Simulation summary

SnCaTl2S3 [R3m] / r2SCAN+rVV10 / crystal density: 5.94 g/cm3 / cohesive energy per atom: 3.78 eV per atom
Sb2Te3 [C2/m] / hybrid DFT (HSE06) / calculated VBM–CBM gap: 0.38 eV [expt.: Sb2Te3 (phase not stated): band gap = 0.3 eV (approximate value, p-type)]
HgCN2 [P21/c] / DFT (r2SCAN) / high-frequency dielectric constant ε∞: 4.45
CuNa2Sb [Cmcm], temperature: 600, doping: 19 / DFT (r2SCAN) / electron conductivity effective mass at 600 K and a carrier concentration of 10¹⁹ cm⁻³: 0.37 m_0 / electron Fermi-surface complexity factor (carrier density 10¹⁹ cm⁻³, T = 600 K): 2.2 / doping-optimised n-type power factor along the most favourable axis at 600 K for a 10 fs scattering time: 57.7 μW/(cm K²) / hole inertial (conductivity) effective mass at 600 K for p = 10¹⁹ cm⁻³: 0.71 m_0 / Fermi surface complexity factor at a hole concentration of 10¹⁹ cm⁻³ and 600 K: 2.3 / maximum p-type power factor along the best axis at 600 K (τ = 10 fs): 81.3 μW/(cm K²)
Na2KPO4 [I-42m] / DFT (r2SCAN) / atomic volume: 13.8 Å^3/atom
Al2BaF8 [I4/mmm] / DFT (r2SCAN) / crystal density: 3.57 g/cm3 / energy above the lowest-energy combination of other phases: 41 meV per atom / cohesive energy per atom: 5.43 eV per atom
La2Te [I4/mmm] / PBEsol with the coupling to phonons / electronic specific heat coefficient γ: 10.71 mJ/(mol K²)
TaIn2Se2 [R3m] / rev-vdW-DF2 / crystal density: 7.70 g/cm3 / total density of states (TDOS) at EF: 0.34 per eV per atom
Pd4Ba4P3 [R3] / DFT (r2SCAN) / crystal density: 5.96 g/cm3 / energy above the lowest-energy combination of other phases: 81 meV per atom / cohesive energy per atom: 4.10 eV per atom / total density of states (TDOS) at EF: 0.59 per eV per atom
Rh2ReMo [P4/mmm] / PBEsol with the coupling to phonons / electronic specific heat coefficient γ: 12.93 mJ/(mol K²)
KTaP2O8 [R-3] / DFT (r2SCAN) / calculated VBM–CBM gap: 4.26 eV
Sr3As11P3 [P21] / r2SCAN+rVV10 / lowest zone-center optical phonon frequency: 31 cm^-1 / frequency of the highest optical mode at the Γ point (LO–TO splitting included): 359 cm^-1
Be2CuIr [P4/mmm] / DFT (r2SCAN) / E_f: -0.42 eV per atom
Ni2La2I [P21/m] / r2SCAN+rVV10 / E_f: -0.78 eV per atom
AcCuO3 [Pm-3m] / anisotropic Eliashberg theory in PBEsol / superconducting critical temperature Tc (anisotropic Migdal–Eliashberg): 0.0 K
K2RbSe3 [Amm2] / an independent-particle absorption spectrum (r2SCAN+rVV10, shifted to HSE06's gap) / independent-particle electronic dielectric constant: 3.59 / independent-particle birefringence Δn in the long-wavelength limit: 0.367 / static refractive index in the independent-particle approximation: 1.90 / calculated absorption onset offset E_onset − Eg: 2.22 eV
RbK2LiS2O8 [P-3m1] / DFT (r2SCAN) / calculated VBM–CBM gap: 6.55 eV
MoNa3O4Cl [P-43m] / DFT (r2SCAN) / calculated VBM–CBM gap: 4.94 eV
Na2LiSb [P63/mmc] / DFT-PBE / magnetization M: 0.00 Bohr magnetons per atom
AlCuBr4 [P-42c] / hybrid DFT (HSE06) / calculated minimum direct energy gap: 4.12 eV [expt.: optical gap = 4.39 eV (powder, diffuse reflectance onset)]
YIrGe2 [Immm] / DFT (r2SCAN) / E_f: -0.88 eV per atom
SrPdP [P63/mmc], ion: H, by: interstitial, directions: 1 / a learned potential (on structures that it relaxed and DFT didn't) / MLFF-predicted migration energy Em of H_i along the easiest route: 0.57 eV
ordered LaI0.5Br0.5 [P-6m2] / r2SCAN+rVV10 / atomic volume: 30.4 Å^3/atom
(NO2)BrF6 [Cm] / PBE+D3 / magnetization M: 0.00 Bohr magnetons per atom
BNH2 [P3m1] / hybrid DFT (HSE06) / calculated VBM–CBM gap: 7.25 eV
ThCO4 [I41/amd], temperature: 600 / DFT (r2SCAN) / κL along the highest-κ direction at 600 K (r2SCAN, BTE): 8.38 W/(m·K) / isotropic average of the lattice thermal conductivity tensor at 600 K without isotopic disorder (phonon Boltzmann equation, r2SCAN meta-GGA): 6.30 W/(m·K) / Γ_4ph/Γ_total of heat-carrying phonons at 600 K (r2SCAN, BTE): 11 % / mean free path above which phonons carry half of the heat at 600 K (Boltzmann transport, r²SCAN): 18.7 nm
RbBaAs [P63/mmc] / HSE06+D3 / calculated VBM–CBM gap: 1.11 eV
MgSb2O4 [P21/c] / DFT (r2SCAN) / E_f: -1.80 eV per atom
Au3TlS2 [P-3m1] / r2SCAN+rVV10 / effective mass of electrons: 0.30 m_0
MgSeI6 [P312] / hybrid DFT (HSE06) / calculated VBM–CBM gap: 1.94 eV
CsAgZrTe3 [Cmcm] / DFT (r2SCAN) / E_f: -0.95 eV per atom
Pb7Li9 [P4/mmm], wavelength: 633, thickness: 10 / DFT (r2SCAN) / chroma: 5 / solar absorptivity of a planar surface: 14 % / T_vis (10 nm film): 34 % / energy width of the hyperbolic regime: 0.00 eV